Simulation summary

Task: estimate the AM05 result for CdAlNi4Ca4 [Pmmm] (in the Ca4Pt4AlCd lattice) (remark: doubtful).
Answer: D(E) averaged from about 0.2 eV below to about 0.2 eV above EF 0.544 states/eV per atom

Task: estimate the r2SCAN meta-GGA result for HfZrTiN3 [P2/m].
Answer: a 5.482 angstrom, length of lattice vector b 3.159 angstrom, c 7.671 angstrom, crystal density 8.989 g/cc, average nearest-neighbor distance 2.205 angstrom and lattice angle β of the conventional cell 90.10 degrees

Q: What does DFT (PBEsol) give for KTlBiH [P3m1] (on the lattice of KInBiH)?
A: The elastic stiffness c44 is 10.94 GPa, the Poisson's ratio from the Hill-averaged bulk and shear moduli is 0.280, the polycrystalline longitudinal sound velocity is 2.262 km/s, the transverse sound velocity vt of the polycrystalline aggregate is 1.250 km/s and the Debye temperature from elastic constants is 136.2 K.

Task: estimate the MS-PBEl result for In2Sn5 [R-3m] (remark: doubtful: it includes the strain energy of another functional's geometry).
Answer: E_form 0.03 eV atom⁻¹

Task: estimate the DFT (PBEsol) result for PbInIO6 [P312] (remark: without LO-TO splitting).
Answer: top zone-centre optical mode 645 cm-1

Task: estimate the TPSS result for NiIrMo2Si2 [F-43m] (at 8 GPa).
Answer: D(E) averaged from about 0.4 eV below to about 0.4 eV above EF 0.906 states/eV per atom

Task: estimate the MACE-MPA-0 (machine-learned potential) result for FePt2Zn [P4/mmm] (+2.4% biaxial strain in the (001) plane, other dimensions held).
Answer: E(ε) − E(0) 19.42 meV/atom and ⟨σ∥⟩ (tension positive) 8.462 GPa

Task: estimate the MACE-MPA-0 (machine-learned potential) result for Ni3Ir [Immm].
Answer: lowest ω_opt(Γ) (< 0 if imaginary) -106.5 cm-1

Task: estimate the rVV10 result for CH6F6N3As [R-3m] (at 3 GPa) (remark: without LO-TO splitting).
Answer: top zone-centre optical mode 3588 cm-1

Task: estimate the HSE06 hybrid DFT result for ReLi4Cs2O6 [P-3m1].
Answer: average volume per atom 13.2 Å3/atom

Q: What does DFT (PBEsol) give for Al5Ni4Pt [P4/m] (under biaxial strain of -1% in the (001) plane)?
A: The D(E) averaged from about 0.2 eV below to about 0.2 eV above EF is 0.407 states/eV per atom, the E(ε) − E(0) is 1.177 meV/atom and the ⟨σ∥⟩ (tension positive) is -1.162 GPa.

Q: What does HSE06 hybrid DFT give for VAl3O7 [R3m]?
A: The calculated Eg^dir is 5.057 eV and the hole effective mass (harmonic mean over directions) is 1.939 m0.

Task: estimate the HSE06+D3(BJ) result for Hf3PtSe8 [P-3m1].
Answer: calculated Eg^dir 1.709 eV

Q: What does DFT (PBEsol) give for Lu2WMo [P4mm] (-3% biaxial strain in the (100) plane)?
A: The D(E) averaged from about 0.2 eV below to about 0.2 eV above EF is 0.830 states/eV per atom, the average Fermi velocity is 3.502 10⁵ m/s, the E(ε) − E(0) is 25.88 meV/atom and the ⟨σ∥⟩ (tension positive) is -6.672 GPa.

Q: What does DFT (PBEsol) give for AgAu5In4Sb4 [P-1] (at 3 GPa)?
A: The average volume per atom is 22.6 Å3/atom.

Q: What does SevenNet-l3i5 (machine-learned potential) give for Fe5Nb4Sc [P4/mmm] (+1.2% uniaxial deformation along [100])?
A: The E(ε) − E(0) is 0.751 meV/atom and the uniaxial stress (tension positive) is 1.380 GPa.

Q: What does WC give for NbZnLaPbO6 [R3] (remark: doubtful)?
A: The me* is 1.42 m0.

Task: estimate the DFT (PBEsol) result for GaNaCl3Br [P1].
Answer: crystal density 2.598 g/cc, a 6.049 angstrom, length of lattice vector b 6.072 angstrom, c 6.126 angstrom and average of the 4 shortest interatomic distances from the Na site 2.893 angstrom

Task: estimate the PET-OMat-S (machine-learned potential) result for Co3Mo3Nb [P-6m2] (-2.25% uniaxial deformation along [11-20]).
Answer: average volume per atom 13.5 Å3/atom

Q: What does r2SCAN meta-GGA give for Nb5Se4 [I4/m] (-1.5% uniaxial deformation along [100])?
A: The c is 3.456 angstrom, the crystal density is 7.625 g/cc, the average nearest-neighbor distance is 2.635 angstrom, the shortest Nb–neighbor distance in the first coordination shell is 2.594 angstrom, the distance from Nb to its farthest first-shell neighbor is 2.883 angstrom and the mean strain normal to the load axis is 0.594 %.
In experiments on unstrained Nb5Se4 (I4/m), c = 3.452 Å (298 K, powder X-ray diffraction).

Task: estimate the HISS+SOC result for C4Br4S3 [P-1] (remark: doubtful).
Answer: hole effective mass (harmonic mean over directions) 1.960 m0

Task: estimate the r2SCAN meta-GGA result for HfCoSi [Pnma] (+1.2% biaxial strain in the (001) plane).
Answer: average volume per atom 14.4 Å3/atom

Q: What does DFT-LDA give for FePtPd3Ni3 [Pmm2]?
A: The D(E) averaged from about 0.2 eV below to about 0.2 eV above EF is 1.293 states/eV per atom, the spin polarisation near the Fermi level is -49.33 % and the maximum local spin moment is 2.993 Bohr magnetons.

Q: What does SevenNet-l3i5 (machine-learned potential) give for Ga3FeSc3Ge2 [P-62m] (under biaxial strain of +1% in the (10-10) plane)?
A: The E(ε) − E(0) is 1.439 meV/atom and the ⟨σ∥⟩ (tension positive) is 1.334 GPa.